Simulation summary

Compound & Symmetry & experiment & Functional & Remark & Formation energy [eV per atom] \\
\hline
Al$_3$CuP$_2$Se$_2$ & P$\bar{4}$m2, No. 115 & - & hybrid DFT (HSE06) & doubtful: it includes the strain energy of another functional's geometry & -0.77 \\
ZnCu$_2$Ti$_3$ & P4/mmm, No. 123 & - & AM05 & doubtful: it includes the strain energy of another functional's geometry & -0.08 \\
Zr$_2$Hf$_2$Se$_5$Te$_3$ & Pm, No. 6 & - & rVV10 & - & -1.10 \\
Ce2O2Te & P-3m1 & - & DFT-PBEsol & - & -2.77 \\
BiInPd & P6$_3$mc, No. 186 & - & PET-OMat-S (machine-learned potential) & - & -0.22 \\
Pt$_2$CoSi$_6$ & P$\bar{3}$m1, No. 164 & - & PET-OMat-S (machine-learned potential) & - & -0.44 \\
HfBaN$_2$ & P4/nmm, No. 129 & - & DFT (r2SCAN) & - & -1.58 \\
Cr$_4$NbTi & F$\bar{4}$3m, No. 216 & - & MS1 & - & 0.08 \\
YGaSi2 & P4/mmm & - & hybrid DFT (HSE06) & - & -0.30 \\
VNbSe$_5$ & C2, No. 5 & - & rev-vdW-DF2 & - & -0.47 \\
SnNi$_6$Ta & P4/mmm, No. 123 & - & BEEF-vdW & - & -0.27 \\
NaPSSe$_2$ & Immm, No. 71 & - & PET-OMAD-S (machine-learned potential) & - & -0.41 \\
Al$_4$GaSb$_5$ & R3m, No. 160 & - & DFT (r2SCAN) & - & -0.26 \\
Zn$_6$S$_5$Se & C222, No. 21 & - & PET-OMat-S+D3(BJ) (machine-learned potential) & - & -0.83 \\
Al$_3$PdRh$_2$Zr$_3$ & P$\bar{6}$2m, No. 189 & - & BLYP & - & -0.88 \\
LuSeF & P$\bar{6}$m2, No. 187 & - & PET-MAD-S 1.6 (machine-learned potential) & - & -3.06 \\
Zr4PdAg & Cmmm & - & rMS-RPBEl & - & -0.32 \\
rock-salt AlN & - & AlN (P63mc): formation enthalpy = -76.1 kcal/mol (298 K, dissociation pressure) & hybrid DFT (HSE06) & doubtful: it includes the strain energy of another functional's geometry & -1.40 \\
Os$_2$Ca$_2$Ge$_2$C & C2/m, No. 12 & - & SCAN+rVV10 & - & -0.49 \\
Mg2Y & I4/mmm & Mg2Y (P63/mmc): formation enthalpy = -36.01 kJ/mol (calorimetry) & DFT-PBEsol & - & -0.06 \\
ZrMoW2N2 & Amm2 & - & optPBE-vdW & - & -0.44 \\
Pb$_2$GeSi$_7$ & Imm2, No. 44 & - & vdW-DF-cx & doubtful: it includes the strain energy of another functional's geometry & 0.26 \\
Ca6MgCd3In2 & I4mm & - & SOGGA & - & -0.34 \\
Al$_2$CuSe$_4$ & I$\bar{4}$2m, No. 121 & - & DFT-PBEsol & - & -0.59 \\
AlInCu$_2$Ni$_2$Ti$_2$ & P$\bar{4}$m2, No. 115 & - & PET-OMat-S (machine-learned potential) & - & -0.37 \\
Ca4Al3GaO10 & C2/m & - & DFT (r2SCAN) & - & -3.11 \\
CaB$_2$C$_2$ & Pnnm, No. 58 & - & hybrid DFT (HSE06) & - & -0.25 \\
CaBa$_4$S$_5$ & I4/mmm, No. 139 & - & DFT (r2SCAN) & - & -2.40 \\
CaAs2N4 & Cc & - & optB88-vdW & doubtful: it includes the strain energy of another functional's geometry & -0.15 \\
La3BiO3 & C2/m & - & DFT-PBEsol & - & -2.81 \\
B$_2$CS & I$\bar{4}$2d, No. 122 & - & DFT-PBEsol & - & -0.24 \\
La3NOSeS & Cm & - & r2SCAN+D3(BJ)-ATM & doubtful: it includes the strain energy of another functional's geometry & -2.66 \\